Simulation summary

We ran PBEsol on V2HfMoO8 (Cmm2) and found that its calculated VBM–CBM gap is 0.0 eV.

When the (112̄0) surface of Sc₂PBi (R3̄m) (d_slab = 3.8 Å) is calculated with HSE06, the calculated VBM–CBM gap is 1.2 eV.

When Sc₄SnS₃ (Cmmm) is calculated with HISS, the calculated VBM–CBM gap is 0.0 eV.

When the (112̄0) surface of CaAu₂AgZn₂ (P3̄m1) (d_slab = 8.9 Å) is calculated with PBEsol, the calculated VBM–CBM gap is 0.0 eV.

We ran r²SCAN on a slab cut parallel to the (112̄0) plane of SrBiO₃ (~12 Å thick, indexed on the ordered crystal's axes, outermost O replaced by Se) and found that its calculated VBM–CBM gap is 1.2 eV.

We ran HSE12s on the (100) surface of HfMoN₂ (Pnma) (d_slab = 10.9 Å) and found that its calculated VBM–CBM gap is 0.0 eV.

When Nb2AlC (P63/mmc) is measured, the band gap is 0 eV (a metal, no gap). When 211 MAX phase Nb₂AlC is calculated with PBEsol+DMFT, the calculated VBM–CBM gap is 0.0 eV.

When Hf₂C (Fd3̄m) is calculated with PBEsol, the calculated VBM–CBM gap is 0.0 eV.

We ran HSE06 on the (0001) surface of ScIr2Ga4 (R-3m) (6.9 Å film) and found that its calculated VBM–CBM gap is 0.0 eV.

We ran PBEsol on a slab cut parallel to the (001) plane of ThCo (ca. 8 Å thick, outermost cobalt exchanged for ruthenium) and found that its calculated VBM–CBM gap is 0.0 eV.

We ran rVV10 on a 2D form of W₂SeTe₃ (Cm) (layer count 2) and found that its calculated VBM–CBM gap is 0.9 eV.

When the (10-10) surface of La6GaSb2 (P-62m) (14.7 Å film) is calculated with HISS, the calculated VBM–CBM gap is 0.0 eV.

When Ca3Au3PSb2 (P-62m) is calculated with HSE06, the calculated VBM–CBM gap is 0.0 eV.

When the (112̄0) surface of Sr₂RhZn (R3m) (d_slab = 8.6 Å) is calculated with r2SCAN+D3(BJ), the calculated VBM–CBM gap is 0.0 eV.

When Co₃TlInO₈ (Cm) is calculated with LDA, the calculated VBM–CBM gap is 0.0 eV.

We ran HSE06 on the (112̄0) surface of MgLaNi₂P₂ (P3̄m1) (d_slab = 5.9 Å) and found that its calculated VBM–CBM gap is 0.0 eV.

When CdHgZnSe3 (Cm) is calculated with PBEsol (remark: doubtful: the gap is so narrow that the bands may be crossed or inverted), the calculated VBM–CBM gap is 0.1 eV.

As measured, bulk PtBi2 (phase not stated) has a band gap of 0 eV (a metal, no gap). We ran vdW-DF-cx on the (010) surface of PtBi2 (Pnnm) (10.2 Å film) and found that its calculated VBM–CBM gap is 0.0 eV.

When the (101̄0) surface of SrAu₂Ga (P6₃/mmc) (d_slab = 11.7 Å) is calculated with MS-PBEl, the calculated VBM–CBM gap is 0.0 eV.

Experiment gives FeSi2 (Cmce) a band gap of 0.88 eV (thermal gap extrapolated to 0 K, intrinsic range, resistivity vs temperature). We ran LDA on iron disilicide (P4/mmm) and found that its calculated VBM–CBM gap is 0.0 eV.

When the (010) surface of Pd₃Au₄Cu (C2/m) (d_slab = 10.0 Å) is calculated with HSE06, the calculated VBM–CBM gap is 0.0 eV.

When GaGeS3 (P-31m) is calculated with HSE06+D3, the calculated VBM–CBM gap is 2.1 eV.

When the (010) surface of NbVC (C2/m) (d_slab = 6.0 Å) is calculated with HSE06, the calculated VBM–CBM gap is 0.0 eV.

We ran r²SCAN on the (001) surface of TiNb (P4/nmm) (d_slab = 12.8 Å) and found that its calculated VBM–CBM gap is 0.0 eV.